ReFePtNi [Pmmm, no. 47] / SevenNet-l3i5 (machine-learned potential) (remark: not the ground state; doubtful: it relaxed to a cell whose proportions differ from the given one's by over 8%) / volume 13 Å³/atom
Hg6Si2O7 [C2/m] / PBEsol / hole mass (harmonic mean over directions) 0.736 m_e
ordered CdS0.2Se0.4Te0.4 [Imm2, no. 44] / PET-MAD-S 1.6 (machine-learned potential) / volume 25 Å³/atom
antifluorite Na2Se [Fm-3m], +2% uniaxial strain along [001], other dimensions held / PBEsol / energy relative to the unstrained cell 1.341 meV/atom / uniaxial stress, positive in tension 0.901 GPa
ordered Ga0.6Al0.4N [I-4m2, no. 119] / r²SCAN / calculated band gap 3.1 eV; vs experiment: Ga0.6Al0.4N (alloy, wurtzite, P63mc): band gap = 4.22 eV (film, 295 K, optical transmission)
In4NPAs2 [R3m, no. 160] / PET-OMat-S (machine-learned potential) / shear modulus (Hill average) 26.07 GPa / Young's modulus (Hill average) 68.04 GPa / elastic constant C11 92.32 GPa / elastic constant C12 40.01 GPa / elastic constant C13 35.58 GPa / elastic constant C33 117.7 GPa
1T-hafnium disulfide, biaxial ε∥ = +1.5%, (0001) plane / PBE+D3(BJ) / energy relative to the unstrained cell 4.795 meV/atom / mean in-plane stress, positive in tension 2.424 GPa
AgCu2In [F-43m, no. 216], at 6 GPa / PBE / density of states within about 0.2 eV of the Fermi level 0.267 states/eV per atom / mean Fermi velocity 12.88 10⁵ m/s
NbMoCN [P3m1, no. 156] / PBE / volume 11 Å³/atom
Zn3S2Te [I-4m2, no. 119] / PBE / elastic constant C33 79.77 GPa / elastic constant C44 36.68 GPa / Poisson's ratio (Hill average) 0.292 / longitudinal speed of sound in a polycrystal 4.537 km/s / transverse speed of sound in a polycrystal 2.461 km/s / elastic Debye temperature 287.2 K
RuCoNi2 [F-43m, no. 216] / LDA / density of states within about 0.2 eV of the Fermi level 1.970 states/eV per atom / mean Fermi velocity 1.429 10⁵ m/s / spin polarisation near the Fermi level 1.52 % / largest spin moment on one atom 1.566 μB
bcc Fe [Im-3m], +3% biaxial strain in the (111) plane / LDA / volume 11 Å³/atom; vs experiment: unstrained Fe (Im-3m): volume = 11.78 Å³/atom (diffraction)